DFT results

r2SCAN run on orthorhombic potassium cyanide (KCN) in Pmmn, +4.5% shear strain between [001] and [100] finished: theoretical smallest direct gap = 5.891 eV
HSE06 run on monoclinic Cu3InFe2S6 in C2 (remark: not the ground state) finished: net magnetic moment = 0.83 μB per atom
PET-OMat-S (machine-learned potential) run on monoclinic CuAgGeSeTe2 in P2_1 finished: bulk modulus = 46 GPa
PBEsol run on MgSnBr6 in R-3 (remark: doubtful) finished: static dielectric constant = 12.1
rMS-RPBEl run on trigonal ordered Mg0.75Hg0.25O in P3m1 finished: volume = 13.6 Å³ per atom
PET-OMat-S (machine-learned potential) run on tetragonal MgZrZn6 in P4/mmm finished: shear modulus (Hill average) = 42.23 GPa, Young's modulus (Hill average) = 106.3 GPa, elastic constant C11 = 132.2 GPa, elastic constant C12 = 34.50 GPa, elastic constant C13 = 55.62 GPa, elastic constant C33 = 104.7 GPa
r2SCAN run on monoclinic GeTiO4 in Cc finished: lowest optical phonon at the zone centre (negative if imaginary) = 20.97 cm⁻¹, mean electronic relative permittivity = 2.655, long-wavelength refractive index (mean over directions) = 1.630
r2SCAN run on hexagonal TaZrCGe in P-6m2 finished: density of states within about 0.2 eV of the Fermi level = 0.500 states/eV per atom
rVV10 run on monoclinic SnBr2I2 in C2/c finished: mean electron effective mass = 0.53 electron masses
r2SCAN run on orthorhombic sodium hexasulfide (NaS3) in Imm2 finished: density = 2.126 g/cm³, mean distance to the nearest neighbour = 2.221 Å, lattice constant a = 3.555 Å, lattice constant b = 6.919 Å, lattice constant c = 7.567 Å, mean distance from the S site to its first shell of neighbours = 1.995 Å
EAM (force field) run on Pt3AuAl8 in Pm-3m finished: highest zone-centre vibration of the computed cell = 276.9 cm⁻¹, energy of mixing from AuAl2 and PtAl2 in the Fm-3m structure = 44.45 meV/atom
sX-LDA run on trigonal GaBP2 in P3m1, +0.8% biaxial strain in the (10-10) plane finished: theoretical smallest direct gap = 1.352 eV
r2SCAN run on trigonal TiZr2MoN4 in P3m1 (remark: doubtful) finished: shear modulus (Hill average) = 150.5 GPa, Young's modulus (Hill average) = 379.4 GPa, elastic constant C11 = 447.5 GPa, elastic constant C12 = 119.4 GPa, elastic constant C13 = 165.8 GPa, elastic constant C33 = 621.9 GPa
r2SCAN run on orthorhombic BeCdSe2 in Pmn2_1 (remark: doubtful) finished: hole mass (harmonic mean over directions) = 0.758 m_e
WC run on cubic Y2AgSi in Fm-3m finished: lowest optical phonon at the zone centre (negative if imaginary) = 99.67 cm⁻¹
optB88-vdW run on rhombohedral ordered Cd0.25Zn0.75Se in R3m, +2.4% biaxial strain in the (11-20) plane finished: theoretical band gap = 0.44 eV [observed: Cd0.25Zn0.75Se (alloy, F-43m): band gap 2.46 eV (film, 15 K, photoluminescence)]
LDA run on monoclinic silica (SiO2) in Cc, +1.6% biaxial strain in the (010) plane, other dimensions held finished: theoretical smallest direct gap = 6.407 eV [observed: unstrained SiO2 (P42/mnm): optical gap 8.75 eV (single crystal, 290 K, optical absorption threshold)]
Stillinger-Weber (force field) run on cubic ordered ZnTe0.25Se0.75 in P-43m finished: shear modulus (Hill average) = 32.85 GPa, Young's modulus (Hill average) = 85.57 GPa, highest zone-centre vibration of the computed cell = 323.4 cm⁻¹, energy of mixing from ZnTe and ZnSe in the F-43m structure = 17.43 meV/atom, Poisson's ratio (Hill average) = 0.302, longitudinal speed of sound in a polycrystal = 4.658 km/s
MACE-MPA-0 (machine-learned potential) run on trigonal ordered CuS0.25Se0.25Te0.5 in P3m1, +3% biaxial strain in the (10-10) plane finished: lowest optical phonon at the zone centre (negative if imaginary) = 33.44 cm⁻¹
HSEsol run on monoclinic AgGaSeTe in Cc finished: theoretical band gap = 1.13 eV
LDA run on hexagonal YHfPt4Ga2 in P-6m2 finished: volume = 17.2 Å³ per atom
HSEsol run on trigonal ordered In0.5Ga0.5S0.5Te0.5 in P-3m1, -0.5% biaxial strain in the (0001) plane finished: theoretical smallest direct gap = 0.419 eV
PET-MAD-S 1.6 (machine-learned potential) run on monoclinic ordered CaAuAgSi1.5Ge0.5 in C2 finished: formation energy = -0.40 eV per atom
BLYP run on trigonal Rb3BrI2 in P-3m1 (remark: without LO-TO splitting) finished: highest zone-center phonon frequency = 94 cm⁻¹